* NiPdSi2 (Pmc2_1, #26), [100] axis strained uniaxially by -0.8%: PET-MAD-S 1.6 (machine-learned potential) E_strained − E_unstrained 0.213 meV per atom, longitudinal stress in uniaxial tension (+) or compression (−) -0.641 GPa
* ordered CdSe0.5Te0.5 (P3m1, #156), biaxially strained by +1.5% in the (0001) plane: PBE strain component in the direction normal to (0001) -1.142 %
* CuAu-ordered AgInSe2 (P-4m2), -1.5% biaxial strain in the (110) plane: LDA (remark: without LO-TO splitting) maximum zone-center phonon frequency (no LO-TO splitting) 208 1/cm; vs experimental value: unstrained AgInSe2 (I-42d): highest zone-centre phonon 219 cm⁻¹ (single crystal, polarised far-infrared reflectivity at room temperature)
* ZnPtTaLu (P4mm, #99): r2SCAN volume 18.2 Å³ per atom
* MnVZr (Imma, #74): r2SCAN+rVV10 DOS within ~0.2 eV of EF 0.734 states/eV per atom
* CrAgS2 (R3m, #160), [0001] axis strained uniaxially by +1%: r2SCAN largest on-site spin moment 3.039 μ_B, E_strained − E_unstrained 0.739 meV per atom, longitudinal stress in uniaxial tension (+) or compression (−) 1.345 GPa; vs experimental value: CrAgS2 (R3m): ordered moment 2.66 μB (for Cr, at 1.5 K, by neutron diffraction, on a powder)
* VTaO5 (Pm, #6): PET-MAD-S 1.6 (machine-learned potential) volume 12.5 Å³ per atom; vs experimental value: VTaO5 (Pnma): volume 16.19 Å³/atom (diffraction)
* SnSi5C6 (P3m1), +2.4% biaxial strain in the (0001) plane, other dimensions held: GFN1-xTB (tight binding) electron effective mass m* 0.81 m0
* In3ScAl2N6 (P31m), -0.8% uniaxial strain along [11-20]: AM05 direction-averaged hole mass mh (harmonic mean) 0.534 m0, E_strained − E_unstrained 0.451 meV per atom, longitudinal stress in uniaxial tension (+) or compression (−) -1.312 GPa
* MoSTe (R3m, #160), biaxially strained by +2.4% in the (0001) plane: PBE+D3(BJ) strain component in the direction normal to (0001) -1.421 %
* MoMnN (I-4m2): PBEsol (remark: doubtful: it includes the strain energy of another functional's geometry) heat of formation -0.34 eV/atom
* InGaO2 (R3m): PBE+D3(BJ) volume 15.2 Å³ per atom
* Al3GaN4 (C2/m), at 6 GPa: SevenNet-l3i5 (machine-learned potential) volume 8.5 Å³ per atom
* ordered Mg0.75Zn0.25O (Pm-3m, #221): AM05 (remark: doubtful: it includes the strain energy of another functional's geometry) total-energy difference E − E_R3m -66.22 meV per atom
* ordered Sn1.5Ge0.5C (P6_3mc, #186), biaxially strained by -1.5% in the (11-20) plane: RPBE DOS within ~0.4 eV of EF 0.170 states/eV per atom
* Al2NP (P3m1, #156), biaxially strained by +2.4% in the (10-10) plane: PET-MAD-S 1.6 (machine-learned potential) volume 15.4 Å³ per atom